{"formula": "AuAg2K3As2", "sg": "C2/m", "case": "-1.2% biaxial strain in the (001) plane", "xc": "HSEsol", "computed smallest direct gap [eV]": 1.388}
{"formula": "ordered Hf0.5Ti2.5C2", "sg": "P3m1", "xc": "PBEsol", "remark": "without LO-TO splitting", "highest zone-center phonon frequency [cm-1]": 666}
{"formula": "Sc2Rb2As2S", "sg": "I4/mmm", "xc": "PET-MAD-S 1.6 (machine-learned potential)", "volume [Å³/atom]": 29.3}
{"formula": "Ca3SiO", "sg": "Imma", "xc": "Hartree-Fock", "computed smallest direct gap [eV]": 5.330, "experimental value": "band gap = 0.87 eV (powder, diffuse reflectance)"}
{"formula": "CuPd2Sc3", "sg": "P-3m1", "xc": "HISS", "density of states within about 0.4 eV of the Fermi level [states/eV per atom]": 0.500}
{"formula": "PtHfSr2O6", "sg": "C2/m", "case": "at 20 GPa", "xc": "PBEsol", "mean electron effective mass [m_e]": 0.48}
{"formula": "Ru7Ti2", "sg": "Fmmm", "xc": "PBEsol", "volume [Å³/atom]": 14.3}
{"formula": "ThSeF2", "sg": "Pmmn", "xc": "DD-r²SCANH", "computed band gap [eV]": 3.83}